DFT results

1. TiMoN2 (P-6m2): PBEsol N(E) within ~0.2 eV of E_F 0.346 states/eV per atom, average electron speed at the Fermi level 2.081 10⁵ m/s, Hill-averaged shear modulus G_H 228.2 GPa, VRH-averaged elastic modulus E 557.3 GPa, elastic stiffness coefficient c11 616.0 GPa, elastic stiffness coefficient c12 206.0 GPa
2. CSi7 (Cm), (010) face, film 9.1 angstroms in thickness: PW91 N(E) within ~0.2 eV of E_F 0.278 states/eV per atom
3. TiMoC (P3m1), (11-20) face, film 7.5 angstroms in thickness: RPBE N(E) within ~0.2 eV of E_F 0.786 states/eV per atom
4. WGeSi (I4mm), (100) face, film 9.9 angstroms in thickness: revPBE N(E) within ~0.2 eV of E_F 0.567 states/eV per atom
5. NbSiAs (P4/nmm): PBE N(E) within ~0.2 eV of E_F 0.196 states/eV per atom
6. Co (Fm-3m), (111) face, film 18.3 angstroms in thickness: PBE N(E) within ~0.2 eV of E_F 1.102 states/eV per atom, spin polarization ratio near the Fermi energy -72.74 %, maximum site-projected spin moment 1.730 Bohr magnetons
7. FeCl2 (R-3m), 2D slab, 1L: PBE N(E) within ~0.2 eV of E_F 0.745 states/eV per atom, spin polarization ratio near the Fermi energy -100 %, maximum site-projected spin moment 3.434 Bohr magnetons
8. ZrGa3 (I4/mmm), (100) face, film 9.7 angstroms in thickness: PBE N(E) within ~0.2 eV of E_F 0.614 states/eV per atom
9. Fe4Ni (C2/m), (100) face, film 17.2 angstroms in thickness: PBEsol N(E) within ~0.2 eV of E_F 1.129 states/eV per atom, spin polarization ratio near the Fermi energy -32.28 %, maximum site-projected spin moment 2.740 Bohr magnetons
10. GaAl2 (C2/c): MS2 N(E) within ~0.2 eV of E_F 0.376 states/eV per atom
11. beta-FeB (Pnma): r2SCAN N(E) within ~0.2 eV of E_F 0.569 states/eV per atom, spin polarization ratio near the Fermi energy -40.36 %, maximum site-projected spin moment 1.997 Bohr magnetons [experiment: ordered moment 1.1 μB (for Fe, 4 K, magnetisation)]
12. Zr2Ti2NbN5 (C2/m): r2SCAN N(E) within ~0.2 eV of E_F 0.372 states/eV per atom
13. WMo2Si6, (001) film, about 10 Å thick ({100} on the underlying tetragonal axes), with Nb for the outermost Mo: PBEsol N(E) within ~0.2 eV of E_F 0.448 states/eV per atom
14. Mo, (001) slab, approximately 8 Å thick, with W on the outermost Mo sites: r2SCAN N(E) within ~0.2 eV of E_F 1.286 states/eV per atom
15. PtCuAl4 (I422), (100) surface, 9.1 Å film: PBE (remark: doubtful) N(E) within ~0.2 eV of E_F 0.333 states/eV per atom
16. tetragonal BaNi2As2 (I4/mmm), (101) face, film 11.6 angstroms in thickness: PBE N(E) within ~0.2 eV of E_F 0.692 states/eV per atom
17. ZrSeTe (P3m1): LDA N(E) within ~0.2 eV of E_F 0.242 states/eV per atom, average electron speed at the Fermi level 4.201 10⁵ m/s
18. PtNi6 (C2/m), (100) surface, 5.0 Å film: LDA N(E) within ~0.2 eV of E_F 1.772 states/eV per atom, spin polarization ratio near the Fermi energy -73.67 %
19. FeCoSi4 (R-3m), (11-20) surface, 3.8 Å film: PBE (remark: doubtful) N(E) within ~0.2 eV of E_F 0.798 states/eV per atom
20. TiMoN (I41md), (110) face, film 4.4 angstroms in thickness: r2SCAN N(E) within ~0.2 eV of E_F 0.940 states/eV per atom
21. IrCuAl3 (P3m1), (11-20) face, film 4.2 angstroms in thickness: PBE N(E) within ~0.2 eV of E_F 0.635 states/eV per atom
22. CoAgAl2 (P4/mmm): r2SCAN N(E) within ~0.2 eV of E_F 0.222 states/eV per atom, average electron speed at the Fermi level 8.460 10⁵ m/s, spin polarization ratio near the Fermi energy 17.16 %, maximum site-projected spin moment 0.754 Bohr magnetons
23. HfSi, (100) slab, approximately 10 Å thick, with Zr on the outermost Hf sites: PBE N(E) within ~0.2 eV of E_F 0.561 states/eV per atom
24. WIrO4 (Cmmm), (010) face, film 13.3 angstroms in thickness: LDA N(E) within ~0.2 eV of E_F 0.355 states/eV per atom